Simulation summary

Crystal, Space group, Theory, Remark, Calculated energy gap [eV], measured
CaPdF4, #140, r²SCAN, -, 1.48, -
Ra2DyNbO6, #225, HSE06, 4f levels left out, 4.58, -
Ga9Al7O24, #1, r²SCAN, -, 4.19, -
TlSe-type TlInS2, -, r2SCAN+rVV10, -, 1.14, "TlInS2 (monoclinic layered, C2/c): band gap 2.23 eV (300 K, optical measurements)"
BaLuPt, #129, r²SCAN, -, 0.00, -
CsAuF6, #166, DD-r2SCANH with spin-orbit coupling, -, 7.49, -
TlAsS2, #14, HSE06, -, 2.18, band gap 1.8 eV (lorandite)
HgSnF6, #148, HSE06, -, 4.44, -
Ca3InP3, Pnma, r²SCAN, -, 1.31, -
Na2SnP2, #62, HSE06, -, 0.95, -
ScAlN2, #186, HSE06, -, 4.15, -
CaBe2N2, #140, HSE06, -, 3.68, -
PbCuI3, C2/m, HSE06, -, 2.50, -
Pt2Ag4Au3, P-3m1, r2SCAN+rVV10, -, 0.00, -
LaSbOSe2, #129, r2SCAN+rVV10, -, 0.00, "band gap 1.0 eV (powder, diffuse reflectance)"
CuSbI, #164, HSE06, -, 1.60, -
LiMgAlO3, #12, r²SCAN, -, 6.77, -
RbBa3(N3)Te3, #10, HSE06, -, 2.39, -
CuThNSe, #166, r2SCAN+rVV10, -, 1.03, -
ScGaO3, #185, r²SCAN, -, 3.93, -
NaAs4O6Br, #191, optB86b-vdW, -, 3.06, -
CsCdBr3, #194, HSE06, -, 4.12, optical gap 4.1 eV (experimental value quoted from earlier work)
SrCa2(O2)3, C2/c, HSE06, -, 5.14, -
SrSn2As2, #166, HSE06, -, 0.00, -